Calculated properties

Crystal; Symmetry; Case; Theory; Remark; Result; measured
Sc2TaNbN4; P3m1; P3m1 ordered phase, 30% dissimilar pairs; GGA-PBE; -; "DOS within ~0.4 eV of EF 0.123 states/eV per atom; configurational energy relative to the ordered P-6m2 structure containing 40% unlike pairs 84.79 meV per atom"; -
In3Al3N4Sb2; P3m1; -; PBE+D3; -; DOS within ~0.4 eV of EF 0.204 states/eV per atom; -
Sb3O7F; Cmmm; (010) biaxial strain, ε = -1%; GGA-PBEsol; -; DOS within ~0.4 eV of EF 0.077 states/eV per atom; -
LiMgZnMn3O8; R3m; -2.25% biaxial strain in the (0001) plane, other dimensions held; GGA-PBEsol; -; "DOS within ~0.4 eV of EF 0.203 states/eV per atom; spin polarisation in the vicinity of the Fermi level -92.76 %; maximum site-projected spin moment 2.167 Bohr magnetons; E_strain 13.42 meV per atom; ⟨σ∥⟩ (tension positive) -9.597 GPa"; -
Sr2TiRuO6; P4/mbm; (001) biaxial strain, ε = +2%; WC; -; "DOS within ~0.4 eV of EF 0.304 states/eV per atom; spin polarisation in the vicinity of the Fermi level -28.08 %; maximum site-projected spin moment 1.151 Bohr magnetons"; -
La4Pt3O10; I4/mmm; -; r²SCAN; doubtful; DOS within ~0.4 eV of EF 0.131 states/eV per atom; -
ferberite (FeWO4); P2/c; +1.6% uniaxial strain along [001]; GGA-PBE; -; "DOS within ~0.4 eV of EF 0.463 states/eV per atom; spin polarisation in the vicinity of the Fermi level -99.81 %; maximum site-projected spin moment 3.576 Bohr magnetons; E_strain 1.689 meV per atom; σ_uniaxial (tensile > 0) 3.157 GPa"; FeWO4 (P2/c): ordered moment 4.75 μB (for Fe, at 30 K, by neutron diffraction, on a powder)
Ni2CuAl; P3m1; in the Ni2CuSn lattice; r²SCAN; -; DOS within ~0.4 eV of EF 0.651 states/eV per atom; -
WMo2VS8; Imm2; -3.6% biaxial strain in the (010) plane; LDA; -; "DOS within ~0.4 eV of EF 0.291 states/eV per atom; E_strain 42.59 meV per atom; ⟨σ∥⟩ (tension positive) -12.10 GPa"; -
ZnCdPbO3; P4mm; in the ZnCdSnO3 lattice; LDA; -; DOS within ~0.4 eV of EF 0.086 states/eV per atom; -
Zn2NiH4; Cmmm; -; GGA-PBE; -; DOS within ~0.4 eV of EF 0.114 states/eV per atom; -
boron carbide (B13C2); -; at a pressure of 8 GPa; GGA-PBEsol; -; DOS within ~0.4 eV of EF 0.219 states/eV per atom; -